Computed values

* orthorhombic KClO4: r2SCAN volume per atom 15 Å^3/atom; vs experiment: volume 14.80 Å³/atom (120 K, diffraction)
* filled skutterudite CeFe4P12: B3LYP volume per atom 14 Å^3/atom
* europium iron garnet (Eu3Fe5O12): B3LYP isotropic shear modulus 74.7 GPa, isotropic modulus of elasticity E 192 GPa, isotropic Poisson's ratio 0.286, single-crystal elastic constant C11 252 GPa, single-crystal elastic constant C12 98.6 GPa, single-crystal elastic constant C13 98.6 GPa; vs experiment: shear modulus 74.5 GPa (garnet, 298 K, Hill average of single-crystal stiffnesses), Young's modulus 192.6 GPa (garnet, 298 K, Hill average of single-crystal stiffnesses), Poisson's ratio 0.293 (garnet, 298 K, Hill average of single-crystal stiffnesses), C11 251 GPa (ultrasonic velocities), C12 107 GPa (garnet)
* antifluorite Li2Se: optB88-vdW unit cell dimension a 5.991 Å; vs experiment: a = 6.017 Å (antifluorite)